[GW (G0W0 from PBE)] BeZnSe2 [No. 156]: calculated smallest valence-to-conduction band gap at the same k-point = 3.111 eV
[PBE+D3(BJ)] ZrVS4 [P-6m2]: cell volume per atom = 19 A^3/atom
[GGA-PBEsol] 2H-Si0.5Ge0.5, biaxially strained by -1.2% in the (11-20) plane (remark: without LO-TO splitting): maximum zone-center phonon frequency (no LO-TO splitting) = 416 cm-1 [measured: Si0.5Ge0.5 (diamond-type random alloy, Fd-3m): highest zone-centre phonon 490 cm⁻¹ (film, 300 K, Raman scattering)]
[PET-OMAD-S (machine-learned potential)] Cu4Zn4AsP3 [P-43m], +3% biaxial strain in the (001) plane: strain-induced change in total energy = 5.235 meV atom⁻¹, mean in-plane stress (negative in compression) = 2.006 GPa
[MACE-MPA-0 (machine-learned potential)] CrFeB8 [No. 10], (001) in-plane biaxial strain of +2.4%, no out-of-plane cell relaxation: strain-induced change in total energy = 14.72 meV atom⁻¹, mean in-plane stress (negative in compression) = 12.74 GPa
[EAM (force field)] FePt2Ni [P4/mmm]: cell volume per atom = 13 A^3/atom
[PBE0] B4N3As [No. 187] (remark: doubtful): calculated band gap = 1.0 eV
[GGA-PBE] KBiHf2O6 [P4/mmm] (remark: doubtful): directionally averaged hole effective mass (harmonic mean) = 1.744 m₀